Computed values

Crystal	Symmetry	Case	expt.	Theory	Volume [Å³/atom]
YInGe2O7	C2, #5	-	-	r²SCAN	13
BaCuAl3	I4mm, #107	-	-	optPBE-vdW	22
ordered Ga0.5Al0.5P0.5Sb0.5	Pmc21, #26	-	-	PET-MAD-S 1.6 (machine-learned potential)	24
NbW	Cmmm, #65	pressure: 10 GPa	-	SevenNet-l3i5 (machine-learned potential)	16
TlGeSbI6	P312, #149	-	-	HSE06	44
AlN	Fm-3m	-2% biaxial strain in the (110) plane	unstrained AlN (P63mc): volume = 10.43 Å³/atom (diffraction)	SG4	8
ordered Mg0.5Zn0.5ZrBi	Imma, #74	-	-	r2SCAN+SOC	24
TaMoAs2	Imm2, #44	biaxially strained by +1% in the (100) plane	-	SCAN+rVV10	17
Ti2TaSb	P4/mmm, #123	-	-	r²SCAN	18
Ga2AlP3	P3m1	-	-	GFN1-xTB (tight binding)	22
TaMo5	Cmmm, #65	-	-	LDA	15
Rb2ZrClI3Br2	Cm, #8	ε_[001] = +1%, uniaxial	-	HISS	40
SrPb3Se4	Cmmm, #65	-	-	r²SCAN	30
HfTi4Mn	C2/m, #12	-	-	MACE-MPA-0 (machine-learned potential)	17
Sr2HgAs2	Cmc21, #36	-	-	PBEsol	28
TiP-type zirconium monoarsenide	-	pressure: 10 GPa	ZrAs (P63/mmc) at ambient pressure: volume = 20.16 Å³/atom (diffraction)	LDA	18
BaRh2GeAs	Fmm2, #42	-	-	HISS	21
V4NiPd	P2/m, #10	-	-	PET-OMat-S (machine-learned potential)	13
LaAuZnSb2	P3m1, #156	-	-	r2SCAN0	28
alpha-PbO2-type germanium dioxide	-	-	GeO2 (P42/mnm): volume = 9.23 Å³/atom (diffraction)	rigid-ion Morse (force field)	9
Ta2NbSb	P42/mmc, #131	-	-	LDA	18
boron antimonide (BSb)	P42/mnm, #136	-	-	optB88-vdW	20
Mg2OS	Pmmn, #59	pressure: 6 GPa	-	r²SCAN	13
Sc2AlN3	P-3m1, #164	-	-	PET-OMAD-S (machine-learned potential)	10
WRh	Pmma, #51	-	-	r2SCAN+D3(BJ)	14
KTlZn2F6	Fm-3m, #225	-	-	r²SCAN	14
CsCl-type PdLi	Pm-3m	-	volume = 13.19 Å³/atom (diffraction)	HSE06	13
Cu2AsTe	P-6m2	-	-	PBEsol	18
CdHg2Zn2Te5	R3m	-	-	PBEsol	32
cubic cadmium telluride	-	biaxially strained by -1% in the (111) plane	unstrained CdTe (F-43m): volume = 34.01 Å³/atom (diffraction)	CHGNet 0.3.0+D3(BJ) (machine-learned potential)	35
Na2LiAg3C6	R32, #155	ε_[11-20] = +2.25%, uniaxial	-	r²SCAN	20
BaScAu2	P4/mmm	-	-	MS-B86bl	25